DFT results

Compound & Space group & Case & Functional & Remark & Volume [Å³/atom] & experimental value \\
\hline
orthorhombic V-Mo-Ir-Au compound VMoIrAu & Pmmm, #47 & - & MS-PBEl & - & 15 & - \\
cubic zirconium rhodium boride (Zr2Rh6B) & Fm-3m, #225 & - & vdW-DF3-opt1 & - & 14 & - \\
Co4Al3Ge & P4/mmm & - & LDA & doubtful & 11 & - \\
Zn4PbGeO8 & F-43m & - & PET-MAD-S 1.6 (machine-learned potential) & - & 11 & - \\
tetragonal Ta-Pb compound Ta2Pb & I4/mmm, #139 & -1.2% biaxial strain parallel to (110) & MS2 & - & 19 & - \\
orthorhombic ordered Al0.6Ga0.4P0.2As0.8 & Imm2, #44 & - & r2SCAN+SOC & - & 22 & - \\
cubic magnesium aluminum nitride (Mg6Al2N) & Fm-3m, #225 & - & WC & - & 18 & - \\
orthorhombic ordered LaZnAs0.25P0.75 & Imm2, #44 & - & GGA-PBEsol & - & 21 & - \\
CdZn4S3Te2 & R3m & - & HSE12s & - & 25 & - \\
triclinic bismuth oxide (Bi4O7) & P-1, #2 & +3% biaxial strain parallel to (100) & r²SCAN & - & 16 & unstrained Bi4O7 (P-1): volume 15.47 Å³/atom (diffraction) \\
tetragonal ordered BaW0.5Mo0.5O4 & I-4, #82 & - & GGA-PBEsol & - & 16 & - \\
LaAlTa2O8 & Cmmm & - & r²SCAN & - & 12 & - \\
rhombohedral rubidium lithium phosphide (RbLi2P) & R-3m, #166 & - & GGA-PBEsol & - & 23 & - \\
hexagonal Y-Ni-Zn compound YNi3Zn2 & P6/mmm, #191 & - & GGA-PBEsol & - & 14 & - \\
tetragonal Si3CGe2 & I-4m2, #119 & - & HSE06 & - & 17 & - \\
tetragonal Ag2HgGeSe4 & I-42m, #121 & - & r²SCAN & - & 27 & - \\
monoclinic CsH2As & C2, #5 & - & r²SCAN & - & 24 & - \\
tetragonal sodium silver telluride (NaAgTe) & P4/nmm, #129 & - & TPSSh & - & 26 & - \\
rhombohedral copper nickel tin antimonide (Cu4Ni2Sn3Sb3) & R32, #155 & - & LDA & - & 18 & - \\
chalcostibite copper antimony disulfide & - & under uniaxial strain of +3.6% in the [100] direction & PET-OMat-S (machine-learned potential) & - & 22 & unstrained CuSbS2 (Pnma): volume 20.69 Å³/atom (diffraction) \\
Ti2MoPd3Ge3 & Amm2 & - & r²SCAN & - & 15 & - \\
hexagonal ordered CaCuP0.5As0.5 & P-6m2, #187 & under uniaxial strain of +1.6% in the [1-100] direction & GGA-PBEsol & - & 19 & - \\
tetragonal Ta-Mo-Nb-W compound TaMoNb4W6 & I4/mmm, #139 & - & r²SCAN & - & 17 & - \\
orthorhombic W-Mo-Cr compound WMo2Cr & Imm2, #44 & - & HSE06 & - & 15 & - \\